DFT results

Crystal & Symmetry & Case & measured & Method & Volume [Å3/atom] \\
\hline
AgPd$_{6}$Pt & #225 & - & - & GAM & 16.3 \\
BaO$_{6}$PbW & #149 & at 4 GPa & - & r2SCAN & 15.6 \\
Cl$_{2}$OZn$_{2}$ & #164 & - & - & HSE06+D3 & 16.2 \\
Al$_{3}$Ru$_{2}$ & #139 & - & - & PET-MAD-S 1.6 (machine-learned potential) & 13.6 \\
Br$_{4}$I$_{2}$MgTh & #12 & - & - & HSE06+D3(BJ) & 35.5 \\
Ag$_{2}$BInS$_{4}$ & #82 & +1% biaxial strain in the (001) plane & - & PET-OMat-S (machine-learned potential) & 20.7 \\
BrH$_{2}$I$_{3}$Tl$_{2}$ & #42 & - & - & r2SCAN & 32.8 \\
rocksalt magnesium selenide & #225 & +1.2% uniaxial strain along [001] & - & PBEsol+D3 & 20.4 \\
GaN$_{3}$Sc$_{2}$ & #139 & +2% biaxial strain in the (001) plane & - & r2SCAN & 11.2 \\
GaS (gallium(II) sulfide) & #160 & - & GaS (P63/mmc): volume = 21.57 Å³/atom (diffraction) & r2SCAN+D4 & 21.6 \\
C$_{4}$MoSiV$_{2}$ & #156 & - & - & HSE06 & 11.3 \\
MgRh$_{4}$Zn$_{3}$Zr$_{4}$ & #107 & - & - & r2SCAN+rVV10 & 16.5 \\
As$_{4}$IKO$_{6}$ & #191 & - & volume = 18.45 Å³/atom (diffraction) & r2SCAN & 18.7 \\
SrGa2 & P63/mmc & - & - & PET-OMAD-S (machine-learned potential) & 23.2 \\
NbO$_{2}$F (niobium dioxyfluoride) & #9 & - & - & LDA & 13.3 \\
SrCu2O2 & I41/amd & +1% uniaxial strain along [001] & - & optB86b-vdW & 14.6 \\